Calculated properties

Within HSE06, neutral antimony on the indium site (Sb_In) in orthorhombic ordered In0.25Ga0.5Al0.25Sb [Amm2, no. 38] (32 atoms per supercell) is found to have a calculated largest Eg near the Fermi energy of 0.292 eV and a calculated occupied-unoccupied gap of 0.000 eV.
Within HSE06, a neutral S vacancy (site 3 of 3) in BeY3CrS7 [P63] (24-atom cell) (remark: not the ground state; doubtful) is found to have a calculated largest Eg near the Fermi energy of 1.498 eV.
Arsenic on the nitrogen site (As_N) in orthorhombic Na5MoNO4 [Cmcm, no. 63] (1 out of 4) was studied in r²SCAN+D3(BJ)-ATM, where its calculated largest Eg near the Fermi energy equals 2.175 eV and its calculated occupied-unoccupied gap equals 2.175 eV.
Within HSE06, phosphorus on the silicon site (P_Si) (site 2 of 2) in triclinic AuSiAs [P1, no. 1] (1 out of 12) is found to have a calculated largest Eg near the Fermi energy of 0.657 eV and a calculated occupied-unoccupied gap of 0.000 eV.
Within mTASK, tungsten on the manganese site (W_Mn) in a sheet of MgMn2O8 (1 out of 6) (remark: doubtful: the run may have ended in a false, metastable or unconverged electronic or spin state) is found to have a calculated largest Eg near the Fermi energy of 2.290 eV and a calculated occupied-unoccupied gap of 0.000 eV.
Within PBEsol, Ca2MnO3 [P-3m1] (remark: doubtful) is found to have a calculated largest Eg near the Fermi energy of 0.935 eV.
Within HSE06, orthorhombic CuIrGeS4 [Imma, no. 74] is found to have a calculated largest Eg near the Fermi energy of 1.367 eV and a calculated occupied-unoccupied gap of 1.367 eV.
LiNbO3-type zinc metatitanate [R3c, no. 161] was studied in mBEEF, where its calculated largest Eg near the Fermi energy equals 3.267 eV and its calculated occupied-unoccupied gap equals 3.267 eV. In the lab, ZnTiO3 (R-3) shows a band gap of 3.1 eV.
Within DD-r²SCANH, rhombohedral dibismuth triselenide is found to have a calculated largest Eg near the Fermi energy of 0.914 eV and a calculated occupied-unoccupied gap of 0.914 eV. Experiment gives it a band gap of 0.2 eV (trigonal layered, optical measurement).
Within r²SCAN, magnesium on the tungsten site (Mg_W) in orthorhombic Ba2WO5 [Pnma, no. 62] (1 out of 4) is found to have a calculated largest Eg near the Fermi energy of 1.359 eV and a calculated occupied-unoccupied gap of 0.017 eV. When undoped Ba2WO5 (Pnma) is measured, the band gap is 3.9 eV (powder, UV-vis diffuse reflectance).
Gold on the magnesium site (Au_Mg) in tetragonal MgZn2WN4 [I-42m, no. 121] (1 out of 5) was studied in HSE06, where its calculated largest Eg near the Fermi energy equals 1.722 eV, its calculated occupied-unoccupied gap equals 1.083 eV, its net spin magnetic moment per cell equals 1 μB and its maximum local spin moment equals 0.354 μB.
Mg substituting for Al in InGa3Al2P6 [C222] (1 in 4) was studied in r²SCAN, where its calculated largest Eg near the Fermi energy equals 1.816 eV and its calculated occupied-unoccupied gap equals 0.000 eV.
Hafnium on the germanium site (Hf_Ge) in hexagonal ordered Ge1.5Si1.5N4 [P-6, no. 174] (1 out of 6) was studied in M05, where its calculated largest Eg near the Fermi energy equals 5.827 eV and its calculated occupied-unoccupied gap equals 5.827 eV.
Molybdenum on the tungsten site (Mo_W) in cubic tungsten dinitride [Fd-3m, no. 227] (1 out of 8) was studied in WC, where its calculated largest Eg near the Fermi energy equals 0.533 eV and its calculated occupied-unoccupied gap equals 0.533 eV.
Within N12-SX, hafnium on the lanthanum site (Hf_La) in orthorhombic Sr2La2O5 [Cmce, no. 64] (1 out of 8) is found to have a calculated largest Eg near the Fermi energy of 3.366 eV, a calculated occupied-unoccupied gap of 1.365 eV, a net spin magnetic moment per cell of 1 μB and a maximum local spin moment of 0.273 μB.
Within PBEsol, rhombohedral ordered Cs0.2Rb0.8I [R-3m, no. 166] is found to have a calculated largest Eg near the Fermi energy of 3.803 eV and a calculated occupied-unoccupied gap of 3.803 eV.